Calculated properties

Within LDA, vacancy-ordered double perovskite SnCs2I6 (remark: doubtful) is found to have a shear modulus (Hill average) of 6.08 GPa, a Young's modulus (Hill average) of 16.31 GPa, an elastic constant C11 of 20.16 GPa, an elastic constant C12 of 15.43 GPa, an elastic constant C44 of 11.22 GPa and a Poisson's ratio (Hill average) of 0.340.

Within PBE+D3, a (11-20)-oriented surface of gallium aluminum oxide (GaAlO3) (space group R3c) (9.8 Å thick film) (remark: doubtful: it includes the strain energy of another functional's geometry) is found to have a surface energy of 2.1 J/m2.

beta-Ge3N4 (space group P63/m) was studied in HSEsol, where its calculated widest gap near the Fermi level equals 3.670 eV and its calculated gap between filled and empty levels equals 3.670 eV.

A (001) film of strontium iron oxide (Sr2FeO4) (approximately 12 Å thick, indexed in the ordered unit cell, with Pb on the outermost Sr sites) was studied in PBE, where its largest spin moment on one atom equals 2.703 μB.

Within PBE, a substitutional lead impurity at the silver site (Pb_Ag) in strontium silver arsenide (SrAgAs) (space group P63/mmc) (on 1 of 8 sublattice sites) (remark: doubtful) is found to have a net spin moment of the cell of 0.083 μB and a largest spin moment on one atom of 0.025 μB.

A substitutional zinc impurity at the cobalt site (Zn_Co) in ThCr2Si2-type Co2BaAs2 (doped with 25% zinc) was studied in PBEsol, where its density of states within about 0.4 eV of the Fermi level equals 0.801 states/eV per atom, its spin polarisation near the Fermi level equals -4.94 %, its net spin moment of the cell equals 1.873 μB and its largest spin moment on one atom equals 0.658 μB.

A neutral As vacancy (next to 4 In) in In2AlAs3 (space group P3m1) (24-atom cell) was studied in PBE0 (remark: doubtful), where its net spin moment of the cell equals 0.500 μB and its largest spin moment on one atom equals 0.052 μB.

A sheet of TiS2 (space group P63/mmc) (4 layers) was studied in HSE06, where its calculated smallest direct gap equals 1.721 eV.

Within PBE, a sheet of ordered BiSbSe0.5S1.5Te is found to have an ionization potential of 5.8 eV.

A sheet of 2H-WSSe (space group P63mc) (1 monolayer) was studied in PBE+D3(BJ) (remark: doubtful), where its electron effective mass equals 0.69 m_e.

Within PBE, ordered Mg0.5Cd0.25Zn0.25O (space group R-3m) (remark: doubtful) is found to have a hole mass (harmonic mean over directions) of 1.089 m_e.

Within PBE, a monoclinic ZrO2(001) slab (space group P21/c) (5.3 Å thick film) is found to have an ionization potential of 7.0 eV.

Within PBE, ordered Ba0.5Ca0.5Al2Ga2 (space group Cmmm) (remark: doubtful) is found to have an energy of mixing from BaCaAl8 and BaCaGa8 in the Cmmm structure of -30.52 meV/atom.

Within r2SCAN, a vacancy-ordered double perovskite SnRb2Br6(111) slab (18.4 Å thick film) is found to have a mean distance to the nearest neighbour of 2.865 Å, a distance between the film's outermost nuclei of 15.46 Å and a shortest distance between two atoms of 2.611 Å.

Within r2SCAN, Li4PH (space group I41/a) (remark: doubtful: it includes the strain energy of another functional's geometry) is found to have a formation energy of -0.6 eV/atom.

A substitutional gallium impurity at the germanium site (Ga_Ge) in GeSi14C (space group P3m1) (on 1 of 4 sublattice sites) was studied in PBEsol, where its lattice constant a equals 3.744 Å, its lattice constant c equals 24.97 Å, its mean distance from the doped site to its 4 nearest neighbours equals 2.344 Å and its change in volume per atom equals -0.065 %.

Within PBE+D3, an ordered Mg0.25Zn0.75O(11-20) slab (space group P3m1) (4.9 Å thick film) is found to have a calculated smallest direct gap of 1.886 eV. As measured, Mg0.25Zn0.75O (alloy, P63mc) has a band gap of 3.83 eV (film, optical absorption).

Within PBE+D3(BJ), Au substituting for Zn (site 2 of 2) in Zn2InAl3O8 (space group Cm) (1 in 4) (remark: doubtful: it includes the strain energy of another functional's geometry) is found to have a substitution energy of 4.9 eV.

Within PBE, Cu2SeO5 (space group C2/m) is found to have a density of 4.438 g/cm³, a mean distance to the nearest neighbour of 1.774 Å, a lattice constant a of 9.633 Å, a lattice constant b of 6.550 Å, a lattice constant c of 8.101 Å and a β of the conventional cell of 123.1 °.

Se substituting for N in Ga4PN3 (space group P-43m) (1 in 12) was studied in r2SCAN+SOC (remark: doubtful: it includes the strain energy of another functional's geometry), where its substitution energy equals 0.3 eV.

A sheet of CrOCl (space group Pmmn) (2 layers) was studied in PBE, where its electron affinity equals 4.8 eV.

Within r2SCAN+rVV10, a ThHfSi2O8(100) slab (space group I-4m2) (3.4 Å thick film) is found to have a surface energy of 1.2 J/m2.

Within PBE, a substitutional sulfur impurity at the arsenic site (S_As) (3-fold site) in a sheet of As2Te3 (doped with 8.33% sulfur) is found to have a work function of 4.7 eV.

ordered Na0.5Li0.5H (space group P4/mmm) was studied in B3LYP, where its calculated band gap equals 5.5 eV.